Simulation summary

We ran DFT-PBEsol on Fe2AsSb in Amm2 (+1% biaxial strain in the (001) plane) and found that its volume is 15.1 Å³ per atom.

When NiCu7In4 in P-3m1 (at 4 GPa) is calculated with PET-OMat-S (machine-learned potential), the volume is 14.5 Å³ per atom.

When L12 LuPt₃ is calculated with rSCAN, the volume is 16.7 Å³ per atom. In the lab, it shows a volume of 16.33 Å³/atom (diffraction).

When Ga3ScAl2N6 in P31m (-0.5% biaxial strain in the (0001) plane) is calculated with PET-OMat-S (machine-learned potential), the volume is 11.7 Å³ per atom.

We ran PET-MAD-S 1.6 (machine-learned potential) on CuPt-ordered In₀.₅Al₀.₅P (-1.2% biaxial strain in the (0001) plane) and found that its volume is 22.6 Å³ per atom.

We ran DFT-PBEsol on Ba2SrO3 in P-3m1 (at 1 GPa) and found that its volume is 19.3 Å³ per atom.

We ran MACE-MPA-0 (machine-learned potential) on N₃PSn in Amm2 and found that its volume is 14.2 Å³ per atom.

When Au₂Li in P3̄m1 is calculated with DFT-PBEsol, the volume is 15.7 Å³ per atom.

We ran DFT-PBEsol on AlCu₂O₄Sc in C2/m (+1% biaxial strain in the (001) plane) and found that its volume is 11.4 Å³ per atom.

When La2PbSnS6 in I4/m is calculated with MACE-MPA-0 (machine-learned potential), the volume is 25.8 Å³ per atom.

We ran DFT-PBEsol on Ge₂NbTi in Cmmm and found that its volume is 16.0 Å³ per atom.

When Al₂HfO₆Zn in P3̄m1 is calculated with MACE-MPA-0+D3(BJ) (machine-learned potential), the volume is 11.2 Å³ per atom.